Calculated properties

| crystal | symmetry | system | theory | remark | result | experimental value |
|---|---|---|---|---|---|---|
| NiPt | I41/amd | - | LDA | - | DOS within ~0.2 eV of EF 1.630 states/eV per atom; average electron speed at the Fermi level 2.375 10⁵ m/s; spin polarisation near the Fermi level -26.51 %; largest local magnetic moment (spin contribution) 0.577 Bohr magnetons; magneto-crystalline anisotropy energy per atom (positive values indicate an easy axis) -0.092 meV/atom; volumetric magnetocrystalline anisotropy Kmc (positive for easy axis, negative for easy plane) -1.174 MJ/m³ | Ni0.5Pt0.5 (alloy, Fm-3m): ordered moment = 0.28 μB (for Ni, magnetic diffuse neutron scattering) |
| TcK2Cl6 | - | thin film exposing the (111) face, ca. 11 Å thick | vdW-DF3-opt1 | - | DOS within ~0.2 eV of EF 1.298 states/eV per atom | - |
| monoclinic MnSn2Te4 | C2/m | - | HSEsol | - | DOS within ~0.2 eV of EF 0.291 states/eV per atom; spin polarisation near the Fermi level 2.34 %; largest local magnetic moment (spin contribution) 4.292 Bohr magnetons | - |
| trigonal Zn7AuPt2 | P3m1 | - | GGA-PBEsol | - | DOS within ~0.2 eV of EF 0.295 states/eV per atom; Hill-averaged shear modulus GH 10.14 GPa; Hill Young's modulus EH 29.59 GPa; elastic stiffness constant C11 148.8 GPa; elastic stiffness constant C12 129.8 GPa; elastic stiffness constant C13 88.14 GPa | - |
| TaWMoSi6 | I4mm | (110) surface, 6.8 Å film | r2SCAN+SOC | - | DOS within ~0.2 eV of EF 0.588 states/eV per atom | - |
| (101) tetragonal Al3Nb5 surface | I4/mcm | slab thickness = 11.3 Å | HSE06 | - | DOS within ~0.2 eV of EF 0.609 states/eV per atom | - |
| (110) tetragonal Ga5CuCo4 surface | P4/mmm | slab thickness = 4.0 Å | r²SCAN | - | DOS within ~0.2 eV of EF 0.378 states/eV per atom; largest local magnetic moment (spin contribution) 1.720 Bohr magnetons | - |
| U2N2Te | I4/mmm | (101) surface, 11.0 Å film | LDA | - | DOS within ~0.2 eV of EF 1.954 states/eV per atom; spin polarisation near the Fermi level 95.36 %; largest local magnetic moment (spin contribution) 1.491 Bohr magnetons | - |
| (001) monoclinic IrMgO4 surface | P21/c | slab thickness = 5.0 Å | SG4 | - | DOS within ~0.2 eV of EF 0.855 states/eV per atom | - |
| (110) tetragonal Au2YMg surface | P4/mmm | slab thickness = 9.6 Å | LDA | doubtful | DOS within ~0.2 eV of EF 0.648 states/eV per atom | - |
| trigonal Y2Mg4Ca3 | P-3m1 | - | HSE06 | - | DOS within ~0.2 eV of EF 0.683 states/eV per atom | - |
| TaNi4Al5 | P4/mmm | (110) surface, 4.0 Å film | HSE12s | doubtful | DOS within ~0.2 eV of EF 0.416 states/eV per atom | - |
| (100) orthorhombic Co3Mo surface | Pmmn | slab thickness = 8.0 Å | MS0 | doubtful | DOS within ~0.2 eV of EF 0.632 states/eV per atom; spin polarisation near the Fermi level 1.89 %; largest local magnetic moment (spin contribution) 1.533 Bohr magnetons | - |
| rhombohedral InSc2S | R-3m | - | r2SCAN+D3(BJ) | - | DOS within ~0.2 eV of EF 0.464 states/eV per atom; average electron speed at the Fermi level 4.545 10⁵ m/s | - |
| NaCl-type NpN | - | - | PBEsol+SOC | - | DOS within ~0.2 eV of EF 1.909 states/eV per atom; largest local magnetic moment (spin contribution) 2.223 Bohr magnetons; largest magnitude of the atomic orbital moment μL 2.319 Bohr magnetons | ordered moment = 1.4 μB (for Np) |
| (101) tetragonal Mn4V5Ti surface | P4/mmm | slab thickness = 11.2 Å | LDA | - | DOS within ~0.2 eV of EF 0.854 states/eV per atom | - |
| (110) tetragonal Ni2FeMn3 surface | P4/mmm | slab thickness = 4.0 Å | HSE06 | - | DOS within ~0.2 eV of EF 0.319 states/eV per atom; spin polarisation near the Fermi level -19.20 %; largest local magnetic moment (spin contribution) 4.105 Bohr magnetons | - |
| (100) monoclinic MoWNb surface | C2/m | slab thickness = 7.8 Å | HSE06 | - | DOS within ~0.2 eV of EF 0.679 states/eV per atom | - |
| Hf2TaSi2 | P4/mbm | - | HSE06 | - | DOS within ~0.2 eV of EF 0.271 states/eV per atom | - |
| (110) tetragonal AgAuZr2 surface | P4mm | slab thickness = 9.8 Å | GGA-PBEsol | - | DOS within ~0.2 eV of EF 0.792 states/eV per atom | - |
| (101) tetragonal Al2Ru3W surface | P4/mmm | slab thickness = 11.4 Å | LDA | - | DOS within ~0.2 eV of EF 0.639 states/eV per atom | - |
| (110) tetragonal PtRh2Ru surface | P4mm | slab thickness = 7.6 Å | r²SCAN | - | DOS within ~0.2 eV of EF 1.467 states/eV per atom | - |
| (110) rutile RuO2 surface | - | slab thickness = 12.6 Å | HSEsol | - | DOS within ~0.2 eV of EF 0.413 states/eV per atom | - |
| monoclinic Pd5Pt2 | C2/m | - | WC | - | DOS within ~0.2 eV of EF 1.998 states/eV per atom | - |